Calculated properties

Crystal, Space group, Case, Functional, Remark, Result, lab value
magnesium beryllium cadmium telluride (Mg2BeCd2Te5), Cm, "S replacing Te (site 3 of 5), 1 in 15", LAK, doubtful: it includes the strain energy of another functional's geometry, ΔE_sub -1.09 eV, -
GeSn5N8, F-43m, "neutral Ge-on-Sn antisite (4-fold site), 28-atom cell, from the pure elements", SevenNet-0 (machine-learned potential), -, ΔE_f 0.00 eV, -
hafnium silicide (Hf3Si2), P4/mbm, "(1 0 0) facet, 14.0 Å film", LDA, -, DOS within ~0.2 eV of E_F 0.869 states/eV per atom, -
TaN, P63/mmc, "(10-10) surface, 5.0 Å film", PBE, -, DOS within ~0.2 eV of E_F 0.546 states/eV per atom, -
In4AlPAs4, Imm2, -, vdW-DF, -, calculated VBM–CBM gap 0.24 eV, -
zinc-blende BP, F-43m, "(110) surface, 6.4 Å film", LDA, -, electron affinity 5.37 eV, -
β-iron monoboride, Pnma, -, PBEsol, -, DOS within ~0.2 eV of E_F 0.790 states/eV per atom; spin polarization near E_F -70.65 %; largest local spin magnetic moment μ_spin 1.206 μ_B, "ordered moment = 1.1 μB (for Fe, 4 K, magnetisation)"
rock-salt indium mononitride, Fm-3m, "(0 0 1) facet, 9.3 Å film", r2SCAN, doubtful, DOS within ~0.2 eV of E_F 0.032 states/eV per atom, -